| Crystal | Symmetry | Case | Theory | Remark | Calculated smallest valence-to-conduction band gap at the same k-point [eV] | measured |
|---|---|---|---|---|---|---|
| rhombohedral KLaAsCl | R3m | - | PBE0@PBE | - | 3.427 | - |
| rhombohedral Li8HfO6 | R-3 | -1.2% biaxial strain in the (11-20) plane | PBE0@PBE | - | 8.272 | - |
| Zr4HfO10 | R-3m | +2% biaxial strain in the (0001) plane | HSEsol | - | 5.276 | - |
| galena (PbS) | Fm-3m | - | GW (G0W0@PBE) | - | 0.719 | smallest direct gap = 0.41 eV (rocksalt, 300 K) |
| trigonal ordered MoS0.75Te1.25 | P3m1 | - | LDA | doubtful: the gap is so narrow that the bands may be crossed or inverted | 0.650 | - |
| SbNbC2 | - | sheet, on the lattice of SbVC2 | HSEsol | - | 1.906 | - |
| tetragonal ordered CdTe0.5S0.5 | P-4m2 | - | PBE0 | - | 1.937 | - |
| wurtzite InP | P6_3mc | - | GW (G0W0@PBE) | - | 1.351 | InP (P63mc): band gap = 1.42 eV (nanostructure, 300 K, photoluminescence) |